Calculated properties

At the DFT-PBE level, Ba2PbTiO6 in Fm-3m shows a calculated energy gap of 1.36 eV.
At the HSE06@PBE level, GaB5N3P3 in P-6m2 (at 1 GPa) shows a calculated energy gap of 0.91 eV.
At the GW (G0W0@PBE) level, GaAl3N4 in P-43m shows a calculated energy gap of 4.75 eV. Measurements on Al0.75Ga0.25N (alloy, wurtzite, P63mc) find a band gap of 5.25 eV (film, 300 K, deep-UV photoluminescence).
According to rev-vdW-DF2, MgGeO2 in P4mm has a calculated energy gap of 1.49 eV.
According to PBE0@PBE, BeCd2ZnSe4 in Pm ((100)-plane biaxial strain: +1.5%, cell clamped out of plane) has a calculated energy gap of 2.48 eV.
At the AM05 level, NbSi2C2Sn in Imm2 (at 3 GPa) shows a calculated energy gap of 0.00 eV.
At the GW (G0W0@PBE) level, tetragonal rutile SnO2 (+1.5% uniaxial strain parallel to [100]) shows a calculated energy gap of 2.48 eV. Experimentally, unstrained SnO2 (rutile, P42/mnm) has a band gap of 3.7 eV (0 K).
According to DFT-PBE, Pt3Se4Te2 in C2/m (at 1.5 GPa) has a calculated energy gap of 0.00 eV.
According to DFT-HSE06, GaAs (+3% uniaxial strain parallel to [110]) has a calculated energy gap of 0.76 eV. In experiments on unstrained GaAs (zincblende, F-43m), the band gap is 1.42 eV (297 K, earlier measurement quoted from literature).
At the AM05 level, SrMnNO2 in P4/mmm shows a calculated energy gap of 0.00 eV.
At the DFT-HSE06 level, Pb2HfTiO6 in P4mm (P4mm symmetry prior to optimization) shows a calculated energy gap of 3.78 eV.
At the GW (G0W0@PBE) level, AuI in P42/ncm shows a calculated energy gap of 2.09 eV.
At the HSE06@PBE level, AlSb ((001)-plane biaxial strain: +3%) shows a calculated energy gap of 1.32 eV. As measured, unstrained AlSb (zincblende, F-43m) has a band gap of 1.6 eV (0 K).
At the MS2 level, Sr4ZrTi3O12 in Pmmm ((010)-plane biaxial strain: -0.5%) shows a calculated energy gap of 2.40 eV.
According to DFT-PBEsol, CdZnSSe in P3m1 has a calculated energy gap of 0.47 eV. Experiment gives Cd0.5Zn0.5S0.5Se0.5 (wurtzite, P63mc) a band gap of 2.43 eV (film, 300 K, optical transmission).
According to PBEsol+D3(BJ), Mg2SSe in P3m1 has a calculated energy gap of 2.70 eV.
According to HSE03, AuCrTe2 in P-3m1 has a calculated energy gap of 0.00 eV.
At the DFT-PBEsol level, SiC3 in Imm2 shows a calculated energy gap of 0.24 eV.
At the DFT-PBE level, YScAlN3 in P3m1 (-2.4% uniaxial strain parallel to [1-100]) shows a calculated energy gap of 0.24 eV.
At the DFT-PBE level, La2YLuO6 in P3m1 (+1% uniaxial strain parallel to [0001]) shows a calculated energy gap of 4.05 eV.
According to DFT-r2SCAN, KH2N in I-4 (at 2 GPa) has a calculated energy gap of 2.26 eV.
According to PBE+D3(BJ), zinc-blende ZnSe in F-43m has a calculated energy gap of 1.30 eV. In experiments on it, the band gap is 2.7 eV (zincblende, 298 K).
According to GW (G0W0@PBE), Sc2GaN3 in I4/mmm has a calculated energy gap of 1.35 eV.
According to DFT-PBEsol, ordered MgSe0.4Te0.6 in I-4m2 has a calculated energy gap of 1.98 eV.
At the PBE0 level, ordered GaP0.5As0.5 in P3m1 shows a calculated energy gap of 2.31 eV. In the lab, GaP0.5As0.5 (alloy, F-43m) shows a band gap of 2.05 eV.
According to WC, Pb2ZrTiO6 in Fm-3m (at 5 GPa) has a calculated energy gap of 2.33 eV.
According to r2SCAN+SOC, ordered Cd0.5Hg0.5O in P4/mmm has a calculated energy gap of 0.00 eV.
According to HSE06@PBE, alpha-Ga2O3 in R-3c has a calculated energy gap of 4.40 eV. In the lab, it shows a band gap of 5.1 eV (α, corundum).
According to GW (G0W0@PBE), tetragonal ZrO2 ((110)-plane biaxial strain: -2.4%) has a calculated energy gap of 5.33 eV. Experimentally, unstrained ZrO2 (tetragonal, P42/nmc) has a band gap of 5.78 eV (direct).
According to rev-vdW-DF2, SnBi4Te7 in P-3m1 ((0001)-plane biaxial strain: +1.5%, cell clamped out of plane) has a calculated energy gap of 0.29 eV.
At the HSE06@PBE level, TlBiSe2 in R-3m shows a calculated energy gap of 0.52 eV.
According to DFT-r2SCAN, ScGe2NbO8 in I-4 has a calculated energy gap of 3.41 eV.